Formula, Symmetry, Case, experiment, Theory, Remark, Result
Nb3 Sb1, No. 223, -, volume = 18.24 Å³/atom (diffraction), DFT-PBE, -, volume 18.6 Å³/atom
HfSe2, P21/c, -, -, MACE-MPA-0 (machine-learned potential), -, energy of formation -1.17 eV/atom
Nb3CN2, P-6m2, "Ta substituting for Nb (next to 6 N), 1 in 12", -, DFT-PBEsol, -, lattice constant a 2.964 Å; lattice constant c 8.546 Å; mean distance from the doped site to its 6 nearest neighbours 2.197 Å; change in volume per atom 0.022 %
LiCl, Immm, "neutral Li interstitial, under +1.6% of biaxial strain in the (110) plane, 32-atom cell", -, DFT-PBEsol, -, largest shift of a host atom 0.595 Å
ordered Si0.125Ge0.875, No. 215, "neutral H interstitial, 32-atom supercell", -, DFT-PBEsol, -, largest shift of a host atom 0.503 Å
(10-11) Ag1 Al4 surface, No. 166, 7.5 Å slab, -, DFT-PBEsol, -, surface energy 1.02 J/m2
(11-20) C1 Ge1 Si2 surface, No. 160, 6.8 Å slab, -, PBE+D3(BJ), -, work function 4.64 eV
wurtzite boron arsenide, No. 186, -, BAs (F-43m): volume = 13.63 Å³/atom (diffraction), DFT-PBEsol, -, volume 13.6 Å³/atom
rhombohedral bismuth ferrite, No. 161, "Ti dopant on a Fe site, 1 out of 6", -, DFT-PBEsol, -, substitution energy -4.80 eV
K2PdAs2, Cmcm, "(100) surface, 13.2 Å film", -, DFT-PBE, -, electron affinity 2.31 eV
Al2 As3 Bi1 Ga2, No. 42, -, -, DFT (r2SCAN), doubtful: it includes the strain energy of another functional's geometry, energy of formation -0.37 eV/atom
ScIn3Te4, -, "(100) film, about 8 Å thick", -, DFT-PBE, -, ionization energy 4.91 eV